Simulation summary

Cu3VSe4 (copper vanadium selenide) (Pmn21, orthorhombic) by r²SCAN => formation energy -0.44 eV atom⁻¹
HgCN2 (mercury(II) cyanamide) (R-3m, rhombohedral) by WC => volume per atom 14.0 A^3/atom; vs experimental value: HgCN2 (P21/c): volume = 15.25 Å³/atom (diffraction)
CrWO6, 2D slab by r²SCAN => formation energy -1.80 eV atom⁻¹
W2Zr (P63/mmc, hexagonal), using the TiW2 cell parameters by BEEF-vdW => density of states within about 0.4 eV of the Fermi energy 0.565 states/eV per atom
PdCaP (P63/mmc, hexagonal), -2% (10-10) biaxial strain by r²SCAN => c 8.216 Å, volumetric mass density 5.048 g/cm^3, mean nearest-neighbour (NN) spacing 2.585 Å, shortest Ca–neighbor distance in the first coordination shell 3.088 Å, longest Ca bond length in the first coordination shell 3.163 Å, strain perpendicular to the (10-10) plane 1.525 %
VZrS2Se2 (P-3m1) by rev-vdW-DF2 => maximum local spin moment 1.093 μB
FeCo6Ga3 (P21/m) by GGA-PBEsol => a-axis lattice constant 6.920 Å, lattice parameter b 3.985 Å, c 8.470 Å, volumetric mass density 9.154 g/cm^3, mean nearest-neighbour (NN) spacing 2.414 Å, conventional-cell β 106.1 degrees
C14 TiCr2 (P63/mmc), at 3 GPa by r2SCAN+rVV10 => density of states within about 0.4 eV of the Fermi energy 0.654 states/eV per atom
Cd2ZnMg3S4Se2 (P1, triclinic) by AM05 (remark: doubtful: it includes the strain energy of another functional's geometry) => formation energy -0.95 eV atom⁻¹
In3GaAs3Bi (P4/mmm, tetragonal) by GGA-PBEsol => density of states within about 0.2 eV of the Fermi energy 0.536 states/eV per atom
InB4N2As3 (R3m, rhombohedral) by revTPSS (remark: doubtful: it includes the strain energy of another functional's geometry) => formation energy 0.16 eV atom⁻¹
InAlMn2 (P4/mmm, tetragonal) by GGA-PBEsol => formation energy 0.06 eV atom⁻¹
Al4In3P4As3 (R3m, rhombohedral) by GGA-PBEsol => directionally averaged hole effective mass (harmonic mean) 0.204 mₑ
CdSn3S4 (Pm-3m, cubic), -0.8% (001) biaxial strain by r²SCAN => density of states within about 0.2 eV of the Fermi energy 0.131 states/eV per atom, elastic strain energy 1.664 meV/atom, average in-plane normal stress (+ tensile, − compressive) -1.302 GPa
AuFe4Mo (F-43m, cubic), -2% (001) biaxial strain by r²SCAN (remark: doubtful) => net magnetic moment μ 1.33 Bohr magnetons per atom
Zn5Ag (Cmmm, orthorhombic), -2.25% [010] uniaxial strain by HSE => calculated band-gap energy 0.00 eV
In2Cu2S3Te (C2, monoclinic), 3 GPa by HSE => longest In bond length in the first coordination shell 2.717 Å, volume change -4.528 %
SnAuRhTi (F-43m, cubic) by r²SCAN => volume per atom 17.0 A^3/atom
Al2GaCo (Cmcm, orthorhombic) by r2SCAN-L => density of states within about 0.2 eV of the Fermi energy 0.381 states/eV per atom
AlN (F-43m), at 9 GPa by HSE => volume per atom 10.0 A^3/atom; vs experimental value: AlN (P63mc) at ambient pressure: volume = 10.43 Å³/atom (diffraction)
Au6Ta7 (R-3m, rhombohedral) by r²SCAN => density of states within about 0.4 eV of the Fermi energy 0.761 states/eV per atom
rhombohedral graphite (C) (R-3m), +2.4% uniaxial strain along [1-100] by SCAN+rVV10 => calculated band-gap energy 0.00 eV; vs experimental value: unstrained C (phase not stated): band gap = 5.47 eV (300 K)
Zn4P6N12O (I-43m) by PET-OMat-S (machine-learned potential) => volume per atom 11.5 A^3/atom
Ni3Pt3Ti2 (Pmmm, orthorhombic), -0.5% [010] uniaxial strain by GGA-PBEsol (remark: doubtful: the average over energy may be far from the value at the Fermi level itself, and can even change the other way) => density of states within about 0.2 eV of the Fermi energy 0.334 states/eV per atom